Computed values

AlV$_3$O$_9$ (C2/c)
functional: HSE
magnetic moment: 0.00 μB/atom

anti-K2NiF4-type Ca$_4$As$_2$O
functional: derived from diffusion Monte Carlo on cohesion (with LDA's fixed nodes) and from the RPA on formation and cohesion (on r²SCAN's orbitals)
shortfall of the RPA's cohesive energy: 0.22 eV per atom

AgMg$_2$AlSe$_4$ (Pmn2$_1$)
functional: DD-r²SCANH with spin-orbit coupling
excess of the least direct gap over the band gap by DD-r2SCANH: 0.00 eV

V$_2$O$_3$(SO$_4$)$_2$ (C2/c)
functional: r²SCAN+rVV10
shear modulus: 29 GPa
Young's modulus: 71 GPa

(1 0 2) V$_8$MoCr$_2$ surface (C2/m)
functional: r²SCAN
work function: 3.74 eV

orthorhombic CaVO$_3$, double counting: following, kelvin: 600
functional: r²SCAN+DMFT at 600 K
magnetic ions' share of the states at the poorer edge of the gap by DMFT, taken as 0 if there is no gap or a wide band sets it: 0.00 %

Bi$_8$Se$_3$ (R$\bar{3}$m)
functional: HSE06+D3
volume: 29.9 Å³/atom

Ru3Al2Si (Cmmm)
functional: anisotropic Eliashberg theory in r²SCAN
superconducting temperature by anisotropic Eliashberg theory in r2SCAN: 0.0 K

CoGa$_2$ (P4/mmm)
functional: r²SCAN
shear modulus: 72 GPa
Young's modulus: 184 GPa

barium antimonate (BaSb$_2$O$_6$) (P$\bar{3}$1m)
functional: HSE
calculated least direct gap: 4.94 eV

C$_4$H$_6$O$_2$S$_2$ (P$\bar{1}$)
functional: r²SCAN+rVV10
density: 1.73 g/cm³
energy above competing phases: 134 meV/atom
cohesive energy: 4.41 eV/atom

CsNaS (P4/nmm)
functional: r²SCAN
density: 3.44 g/cm³
energy above competing phases: -41 meV/atom
cohesive energy: 2.86 eV/atom

C$_4$N$_4$S$_3$ (P2$_1$/m)
functional: diffusion Monte Carlo on cohesion (with LDA's fixed nodes)
cohesive energy by diffusion Monte Carlo: 4.90 eV per atom

CuAu-I-type MnPd
functional: r²SCAN
volume: 14.7 Å³/atom
measured: volume = 14.84 Å³/atom (diffraction)

(1 0 2) AgCd$_2$InSe$_4$ surface (I$\bar{4}$2m)
functional: r²SCAN+rVV10
ionization potential: 5.79 eV

Ca₂MnWO₆ (R3, No. 146)
functional: HSE
Young's modulus in HSE06: 141 GPa
shear modulus: 54 GPa
bulk modulus in HSE06: 118 GPa

PbSnTe$_2$ (R$\bar{3}$m)
functional: rev-vdW-DF2
magnetic moment: 0.00 μB/atom

BaMg$_3$Si$_4$O$_{12}$ (C2)
functional: HSE
calculated band gap: 6.33 eV

Sr$_4$Fe$_6$O$_{13}$ (Iba2)
functional: HSE
magnetic moment: 0.00 μB/atom

β-manganese sulfide
functional: r²SCAN
largest atomic moment: 4.12 μB
magnetisation: 0.00 T
lead of parallel spins over the best other order: -195 meV per magnetic atom
measured: ordered moment = 5 μB (β, for Mn, 4.7 K)

BaP$_3$ (C2/m)
functional: derived from diffusion Monte Carlo on cohesion (with LDA's fixed nodes) and from the RPA on formation and cohesion (on r²SCAN's orbitals)
shortfall of the RPA's cohesive energy: 0.08 eV per atom

sodium tetratitanate (Na$_2$Ti$_4$O$_9$) (C2/m)
functional: r²SCAN+U
volume: 12.4 Å³/atom

RbZn$_4$As$_3$ (P4/mmm)
functional: r²SCAN
formation energy: -0.39 eV/atom

YZrGa (I4/mmm)
functional: r²SCAN
density: 5.82 g/cm³
energy above competing phases: 16 meV/atom
cohesive energy: 4.74 eV/atom
states at Fermi level: 0.81 per eV per atom

Sr$_4$CoSbO$_8$ (Cmmm), no spin
functional: r²SCAN
density: 5.80 g/cm³
cohesive energy: 5.13 eV/atom

CuAlGeTe$_4$ (I$\bar{4}$)
functional: AFQMC on cohesion (with the RPA's size correction)
cohesive energy by AFQMC: 3.24 eV per atom
share of the cohesive energy that comes from correlation: 53 %

MgTeO$_4$ (P2$_1$/c)
functional: r²SCAN
shear modulus: 97 GPa
Young's modulus: 238 GPa

Heusler Co$_2$MnSi (Fm$\bar{3}$m)
functional: PBEsol+DMFT at 600 K with a fixed double counting, paramagnetic
paramagnet's gap by DMFT: 0.0 eV
largest instantaneous local moment along one axis by DMFT: 3.50 μB
paramagnet's largest lasting local moment along one axis by DMFT: 3.30 μB
measured: band gap = 0 eV (full-Heusler, metallic, no gap)

V3O5 (P2/c), (100) surface
functional: r²SCAN
surface energy: 1.22 J/m2

monocalcium aluminate (CaAl$_2$O$_4$) (P2$_1$)
functional: the RPA on the volume (on r²SCAN's orbitals)
volume by the RPA: 12.86 Å³ per atom
measured: CaAl2O4 (P21/c): volume = 12.73 Å³/atom (diffraction)

Y2ZnSi3 (Fddd)
functional: r²SCAN
calculated band gap: 0.00 eV

(3 1 $\bar{1}$) Th$_4$Ge$_3$N$_2$ surface (C2/m)
functional: r²SCAN
surface energy: 0.94 J/m2